formula  symmetry  system  functional  remark  result  measured
rhombohedral ZnGeN2  #166  -  PBEsol on HSE06 bands with spin–orbit coupling  doubtful  orientation-averaged electron mobility at 300 K 211.7 cm²/(V s); in-plane (basal) electron mobility at 300 K 224.3 cm²/(V s); c-axis component of the electron mobility tensor at 300 K 186.5 cm²/(V s); isotropically averaged hole mobility (T = 300 K) 65.32 cm²/(V s); μ_h in the basal plane at 300 K 52.09 cm²/(V s); hole mobility along the c axis at 300 K 91.76 cm²/(V s)  ZnGeN2 (alloy, P63mc): electron mobility = 17 cm²/(V s) (film, 295 K, Hall mobility, Hall effect); ZnGeN2 (phase not stated): electron mobility = 17 cm²/(V s) (highest obtained, unintentionally n-type, defective film on sapphire)
rhombohedral aluminum telluride AlTe  #160  pressure: 1.5 GPa  PBEsol on HSE06 bands with spin–orbit coupling  -  orientation-averaged electron mobility at 300 K 224.7 cm²/(V s); in-plane (basal) electron mobility at 300 K 224.0 cm²/(V s); c-axis component of the electron mobility tensor at 300 K 226.0 cm²/(V s); isotropically averaged hole mobility (T = 300 K) 310.9 cm²/(V s); μ_h in the basal plane at 300 K 155.2 cm²/(V s); hole mobility along the c axis at 300 K 622.2 cm²/(V s)  -
monoclinic ordered Sc0.5In0.5N  #12  +2.4% strain applied along the [001] axis  PBEsol on HSE06 bands with spin–orbit coupling  -  orientation-averaged electron mobility at 300 K 532.9 cm²/(V s); μ_e along the stress axis at 300 K 544.3 cm²/(V s); average electron mobility perpendicular to the stress at 300 K 527.1 cm²/(V s)  -
tetragonal In2AlBN4  #82  -1% strain applied along the [110] axis  PBEsol on HSE06 bands with spin–orbit coupling  -  orientation-averaged electron mobility at 300 K 578.6 cm²/(V s); μ_e along the stress axis at 300 K 611.1 cm²/(V s); average electron mobility perpendicular to the stress at 300 K 562.3 cm²/(V s); isotropically averaged hole mobility (T = 300 K) 39.97 cm²/(V s); 300 K mobility of holes in the loading direction 42.39 cm²/(V s); mean hole mobility transverse to the applied stress at 300 K 38.76 cm²/(V s)  -
MgMoN2  P63/mmc  -  PBEsol on HSE06 bands with spin–orbit coupling  -  orientation-averaged electron mobility at 300 K 152.7 cm²/(V s); in-plane (basal) electron mobility at 300 K 229.0 cm²/(V s); c-axis component of the electron mobility tensor at 300 K 0.007 cm²/(V s); average electron mobility in the strained plane at 300 K 229.0 cm²/(V s); μ_e at 300 K (⊥ strained plane) 0.007 cm²/(V s); isotropically averaged hole mobility (T = 300 K) 498.4 cm²/(V s)  -
zinc-blende CdSe  -  -1% strain applied along the [110] axis  PBEsol on HSE06 bands with spin–orbit coupling  -  orientation-averaged electron mobility at 300 K 773.3 cm²/(V s); μ_e along the stress axis at 300 K 771.1 cm²/(V s); average electron mobility perpendicular to the stress at 300 K 774.4 cm²/(V s); isotropically averaged hole mobility (T = 300 K) 50.95 cm²/(V s); 300 K mobility of holes in the loading direction 69.50 cm²/(V s); mean hole mobility transverse to the applied stress at 300 K 41.68 cm²/(V s)  unstrained CdSe (zincblende, F-43m): hole mobility = 10 cm²/(V s) (intrinsic); unstrained CdSe (β, F-43m): electron mobility = 500 cm²/(V s) (single crystal, 300 K, largest measured, nearly pure)
tetragonal AlB2N2P  #119  +1.5% strain applied along the [001] axis  PBEsol on HSE06 bands with spin–orbit coupling  -  orientation-averaged electron mobility at 300 K 381.1 cm²/(V s); μ_e along the stress axis at 300 K 119.3 cm²/(V s); average electron mobility perpendicular to the stress at 300 K 512.0 cm²/(V s); isotropically averaged hole mobility (T = 300 K) 146.5 cm²/(V s); 300 K mobility of holes in the loading direction 72.30 cm²/(V s); mean hole mobility transverse to the applied stress at 300 K 183.6 cm²/(V s)  -
AlB2N3  I-4m2  at 3 GPa  PBEsol on HSE06 bands with spin–orbit coupling  -  orientation-averaged electron mobility at 300 K 580.1 cm²/(V s); in-plane (basal) electron mobility at 300 K 531.7 cm²/(V s); c-axis component of the electron mobility tensor at 300 K 676.8 cm²/(V s); isotropically averaged hole mobility (T = 300 K) 86.81 cm²/(V s); μ_h in the basal plane at 300 K 92.95 cm²/(V s); hole mobility along the c axis at 300 K 74.54 cm²/(V s)  -
orthorhombic tin sulfide SnS  #36  pressure: 2 GPa  PBEsol on HSE06 bands with spin–orbit coupling  -  orientation-averaged electron mobility at 300 K 213.1 cm²/(V s); isotropically averaged hole mobility (T = 300 K) 298.6 cm²/(V s)  SnS (Pnma): electron mobility = 8.3 cm²/(V s) (polycrystal, n-type, grain-boundary scattering present); SnS (orthorhombic, distorted NaCl, Pnma) at ambient pressure: hole mobility = 90 cm²/(V s) (300 K)
cubic ordered Ga0.25Al0.75Sb  #215  -  PBEsol on HSE06 bands with spin–orbit coupling  -  orientation-averaged electron mobility at 300 K 4420 cm²/(V s); isotropically averaged hole mobility (T = 300 K) 545.3 cm²/(V s)  -
monoclinic scandium gallium aluminum nitride Sc2GaAlN4  #10  -1% strain applied along the [100] axis  PBEsol on HSE06 bands with spin–orbit coupling  -  orientation-averaged electron mobility at 300 K 353.2 cm²/(V s); μ_e along the stress axis at 300 K 261.9 cm²/(V s); average electron mobility perpendicular to the stress at 300 K 398.9 cm²/(V s); isotropically averaged hole mobility (T = 300 K) 177.0 cm²/(V s); 300 K mobility of holes in the loading direction 354.7 cm²/(V s); mean hole mobility transverse to the applied stress at 300 K 88.19 cm²/(V s)  -
rhombohedral ZnSiN2  #160  -  PBEsol on HSE06 bands with spin–orbit coupling  -  orientation-averaged electron mobility at 300 K 800.5 cm²/(V s); in-plane (basal) electron mobility at 300 K 940.0 cm²/(V s); c-axis component of the electron mobility tensor at 300 K 521.5 cm²/(V s); average electron mobility in the strained plane at 300 K 730.8 cm²/(V s); μ_e at 300 K (⊥ strained plane) 940.0 cm²/(V s); isotropically averaged hole mobility (T = 300 K) 52.22 cm²/(V s)  -
cubic aluminum nitride AlN  #225  pressure: 10 GPa  PBEsol on HSE06 bands with spin–orbit coupling  -  orientation-averaged electron mobility at 300 K 767.5 cm²/(V s); isotropically averaged hole mobility (T = 300 K) 83.73 cm²/(V s)  AlN (P63mc) at ambient pressure: electron mobility = 426 cm²/(V s); AlN (wurtzite, P63mc) at ambient pressure: hole mobility = 14 cm²/(V s) (300 K, intrinsic)
trigonal ordered Mg0.5Zn0.5O  #156  (0001) biaxial strain, ε = -2%  PBEsol on HSE06 bands with spin–orbit coupling  -  orientation-averaged electron mobility at 300 K 189.7 cm²/(V s); average electron mobility in the strained plane at 300 K 206.2 cm²/(V s); μ_e at 300 K (⊥ strained plane) 156.7 cm²/(V s)  -
trigonal strontium silver sulfide SrAg2S2  #164  -  PBEsol on HSE06 bands with spin–orbit coupling  -  orientation-averaged electron mobility at 300 K 193.4 cm²/(V s); in-plane (basal) electron mobility at 300 K 188.7 cm²/(V s); c-axis component of the electron mobility tensor at 300 K 202.8 cm²/(V s)  -
2H-MoTe2  P63/mmc  +1% uniaxial strain along [11-20]  PBEsol on HSE06 bands with spin–orbit coupling  -  orientation-averaged electron mobility at 300 K 133.4 cm²/(V s); μ_e along the stress axis at 300 K 120.5 cm²/(V s); average electron mobility perpendicular to the stress at 300 K 139.8 cm²/(V s); isotropically averaged hole mobility (T = 300 K) 81.22 cm²/(V s); 300 K mobility of holes in the loading direction 101.7 cm²/(V s); mean hole mobility transverse to the applied stress at 300 K 70.97 cm²/(V s)  -
tetragonal ordered Sn0.5Ge0.25Si0.25  #115  (001) biaxial strain, ε = -0.5%  PBEsol on HSE06 bands with spin–orbit coupling  -  orientation-averaged electron mobility at 300 K 12620 cm²/(V s); average electron mobility in the strained plane at 300 K 11790 cm²/(V s); μ_e at 300 K (⊥ strained plane) 14260 cm²/(V s); isotropically averaged hole mobility (T = 300 K) 1828 cm²/(V s); mean in-plane hole mobility at 300 K (plane of strain) 1847 cm²/(V s); out-of-plane hole mobility at 300 K (normal to the strain plane) 1790 cm²/(V s)  -
orthorhombic BeCdSeTe  #25  +0.5% strain applied along the [001] axis  PBEsol on HSE06 bands with spin–orbit coupling  -  orientation-averaged electron mobility at 300 K 471.5 cm²/(V s); μ_e along the stress axis at 300 K 476.6 cm²/(V s); average electron mobility perpendicular to the stress at 300 K 468.9 cm²/(V s); isotropically averaged hole mobility (T = 300 K) 126.2 cm²/(V s); 300 K mobility of holes in the loading direction 88.12 cm²/(V s); mean hole mobility transverse to the applied stress at 300 K 145.3 cm²/(V s)  -
1T-HfS2  P-3m1  -  PBEsol on HSE06 bands with spin–orbit coupling  -  orientation-averaged electron mobility at 300 K 28.45 cm²/(V s); in-plane (basal) electron mobility at 300 K 36.74 cm²/(V s); c-axis component of the electron mobility tensor at 300 K 11.86 cm²/(V s); isotropically averaged hole mobility (T = 300 K) 21.65 cm²/(V s); μ_h in the basal plane at 300 K 9.141 cm²/(V s); hole mobility along the c axis at 300 K 46.67 cm²/(V s)  -
rhombohedral KBiSSe  #160  -  PBEsol on HSE06 bands with spin–orbit coupling  -  orientation-averaged electron mobility at 300 K 78.34 cm²/(V s); in-plane (basal) electron mobility at 300 K 104.5 cm²/(V s); c-axis component of the electron mobility tensor at 300 K 26.06 cm²/(V s)  -
wurtzite CdS  #186  +1% strain applied along the [0001] axis  PBEsol on HSE06 bands with spin–orbit coupling  -  orientation-averaged electron mobility at 300 K 390.3 cm²/(V s); μ_e along the stress axis at 300 K 393.5 cm²/(V s); average electron mobility perpendicular to the stress at 300 K 388.6 cm²/(V s); isotropically averaged hole mobility (T = 300 K) 24.47 cm²/(V s); 300 K mobility of holes in the loading direction 18.64 cm²/(V s); mean hole mobility transverse to the applied stress at 300 K 27.38 cm²/(V s)  unstrained CdS (P63mc): electron mobility = 0.034 m²/(V s) (300 K, pure); unstrained CdS (wurtzite, P63mc): hole mobility = 50 cm²/(V s) (300 K)
Sc2InYN4  Cm  -  PBEsol on HSE06 bands with spin–orbit coupling  -  orientation-averaged electron mobility at 300 K 252.5 cm²/(V s); isotropically averaged hole mobility (T = 300 K) 75.09 cm²/(V s)  -
zinc-blende GaSb  F-43m  +2.25% shear strain between [110] and [001]  PBEsol on HSE06 bands with spin–orbit coupling  -  orientation-averaged electron mobility at 300 K 32990 cm²/(V s); isotropically averaged hole mobility (T = 300 K) 2235 cm²/(V s)  unstrained GaSb (zinc blende, F-43m): electron mobility = 0.5 m²/(V s) (298 K), hole mobility = 680 cm²/(V s)
orthorhombic Ga2AlNP2  #44  (001) biaxial strain, ε = -2%  PBEsol on HSE06 bands with spin–orbit coupling  -  orientation-averaged electron mobility at 300 K 1411 cm²/(V s); average electron mobility in the strained plane at 300 K 1234 cm²/(V s); μ_e at 300 K (⊥ strained plane) 1767 cm²/(V s); isotropically averaged hole mobility (T = 300 K) 170.2 cm²/(V s); out-of-plane hole mobility at 300 K (normal to the strain plane) 75.07 cm²/(V s)  -